[GGA-PBE] FeCoB (Ima2, no. 46), biaxial ε∥ = -1%, (001) plane: DOS near EF (about ±0.2 eV) = 0.679 states/eV per atom, DOS spin polarization near EF = -21.03 %, maximum local spin moment = 2.091 μB, E(ε) − E(0) = 2.891 meV/atom, mean biaxial stress (tension positive) = -4.509 GPa
[WC] TiTaNi4 (F-43m, no. 216): DOS near EF (about ±0.2 eV) = 1.405 states/eV per atom, maximum local spin moment = 0.000 μB
[LAK] TeMoO6 (P4/mmm, no. 123) (remark: doubtful): DOS near EF (about ±0.2 eV) = 0.025 states/eV per atom
[optB88-vdW] MoGeSi (Cmmm, no. 65), uniaxial strain ε = +1.2% along [001]: DOS near EF (about ±0.2 eV) = 0.143 states/eV per atom
[GGA-PBEsol] HfVN2 (P4/mmm, no. 123): DOS near EF (about ±0.2 eV) = 0.717 states/eV per atom, average band velocity magnitude at EF = 4.262 10⁵ m/s, DOS spin polarization near EF = 34.66 %, maximum local spin moment = 0.764 μB
[GGA-PBE] SnC7 (Cm, no. 8): DOS near EF (about ±0.2 eV) = 0.216 states/eV per atom
[optB88-vdW] Ti2NbN3 (I4/mmm, no. 139), biaxial ε∥ = +2.4%, (001) plane: DOS near EF (about ±0.2 eV) = 0.459 states/eV per atom
[GGA-PBE] C54 TiSi2, uniaxial strain ε = +3% along [001]: DOS near EF (about ±0.2 eV) = 0.398 states/eV per atom, axial stress under uniaxial loading (tensile positive) = 10.22 GPa
[r²SCAN] Zr2CN (R-3m, no. 166): DOS near EF (about ±0.2 eV) = 0.241 states/eV per atom, average band velocity magnitude at EF = 8.516 10⁵ m/s
[GGA-PBEsol] AgCu4NiSn2 (R3m, no. 160), pressure: 4 GPa: DOS near EF (about ±0.2 eV) = 0.300 states/eV per atom
[r²SCAN] Au (Fm-3m, no. 225): DOS near EF (about ±0.2 eV) = 0.270 states/eV per atom, average band velocity magnitude at EF = 14.27 10⁵ m/s, Hill shear modulus = 18.08 GPa, VRH-averaged elastic modulus E = 52.19 GPa, stiffness matrix element C11 = 168.6 GPa, stiffness matrix element C12 = 147.3 GPa; vs measured: shear modulus = 27 GPa, Young's modulus = 82.7 GPa (wrought), C11 = 192.9 GPa (single crystal), C12 = 157 GPa (fcc, single crystal, 298 K)
[LAK] Fe2CoNi (Pmmm): DOS near EF (about ±0.2 eV) = 0.762 states/eV per atom, average band velocity magnitude at EF = 3.662 10⁵ m/s, DOS spin polarization near EF = -69.56 %, maximum local spin moment = 2.894 μB
[rSCAN] PtCd2 (Fm-3m), on the lattice of PtGa2: DOS near EF (about ±0.2 eV) = 0.303 states/eV per atom, average band velocity magnitude at EF = 11.36 10⁵ m/s
[PBEsol+D3(BJ)] CsCuI3 (P63/mmc): DOS near EF (about ±0.2 eV) = 0.880 states/eV per atom
[LDA] PdReTe4 (P-3m1): DOS near EF (about ±0.2 eV) = 0.906 states/eV per atom
[optB88-vdW] ReIrCu2N6 (R-3, no. 148), pressure: 4 GPa: DOS near EF (about ±0.2 eV) = 0.596 states/eV per atom